{"formula": "β-AlH3", "xc": "DFT-r2SCAN", "dE_g/dP [meV/GPa]": 106, "computed dE_g/d ln V [eV]": -3.99, "computed slope of the minimum direct gap vs. ln(V/V0) [eV]": 3.07, "bulk modulus [GPa]": 37.7, "experiment": "AlH3 (R-3c): bulk modulus = 45.3 GPa (powder, synchrotron X-ray diffraction in a diamond anvil cell to about 50 GPa)"}
{"formula": "Y2(SeO4)3", "sg": "R-3c", "xc": "DFT-r2SCAN", "distance between the nearest selenium and oxygen atoms [Å]": 1.63, "distance between the nearest yttrium and oxygen atoms [Å]": 2.22}
{"formula": "KTl2PaBr8", "sg": "P2/m", "xc": "r²SCAN+rVV10", "mh* (3° from c) [m_e]": 1.3, "hole effective mass at 3° from the normal to the bc plane [m_e]": 4.6, "hole effective mass along [010] [m_e]": 5.7}
{"formula": "YMnAl", "sg": "Imma", "xc": "DFT-r2SCAN", "nearest-neighbour Mn–Mn distance [Å]": 2.73, "distance between the nearest manganese and aluminum atoms [Å]": 2.77, "distance between the nearest yttrium and aluminum atoms [Å]": 3.23}
{"formula": "Y3Pd2Ga7", "sg": "Cmmm", "xc": "DFT-r2SCAN", "perceptual lightness L*": 83, "redness (a*)": -2, "CIELAB b* (+ yellow, − blue)": 8, "CIE 1976 a,b chroma": 8}
{"formula": "ZnSnSbAs", "sg": "I212121", "xc": "r²SCAN+rVV10", "atomic volume [Å^3/atom]": 27.9}
{"formula": "NiIrSe6", "sg": "P-1", "xc": "DFT-HSE06", "computed direct band gap [eV]": 1.08, "computed band gap with SOC [eV]": 0.88}
{"formula": "LaNiAuAl2", "sg": "P4/nmm", "xc": "DFT-r2SCAN", "EFG Vzz (La) [×10²¹ V/m²]": 4.86, "quadrupole asymmetry parameter for lanthanum": 0.00, "abs(CQ) for La [MHz]": 24.2, "highest zero-field quadrupole resonance frequency of the La nuclei [MHz]": 5.19, "EFG Vzz (Ni) [×10²¹ V/m²]": 1.85, "quadrupole asymmetry parameter for nickel": 0.00}
{"formula": "Pr5GeSi2", "sg": "I4/mcm", "xc": "DFT-r2SCAN", "mean Bader basin volume V_Bader of Pr [Å3]": 25.4, "mean Bader basin volume V_Bader of Ge [Å3]": 35.7, "mean Bader basin volume V_Bader of Si [Å3]": 28.9}
{"formula": "KTl(HF2)2", "sg": "I422", "xc": "DFT-r2SCAN", "dE_g/dP [meV/GPa]": -87.6, "computed dE_g/d ln V [eV]": 2.80, "computed slope of the minimum direct gap vs. ln(V/V0) [eV]": 1.49, "bulk modulus [GPa]": 32.0}
{"formula": "Pr3ReO7", "sg": "Cmcm", "xc": "r²SCAN shifted to the HSE06 gap", "remark": "4f levels left out", "computed onset–gap separation (E_onset − E_gap) [eV]": 0.13, "lowest photon energy with direct absorption coefficient α_dir ≥ 10 μm⁻¹ [eV]": 2.82, "optical absorption coefficient for vertical transitions at a wavelength of 589 nm [per μm]": 0.39, "limiting efficiency of a 0.5-micrometre-thick solar cell based on the direct absorption spectrum [%]": 17.7}
{"formula": "Ca2Ni3Ge2", "sg": "Pmma", "xc": "DFT-r2SCAN", "elastic shear modulus [GPa]": 42.8, "Young modulus [GPa]": 110, "Poisson's ratio": 0.28, "ρ [g/cm3]": 5.35, "bulk modulus [GPa]": 82.9, "A^U": 0.86}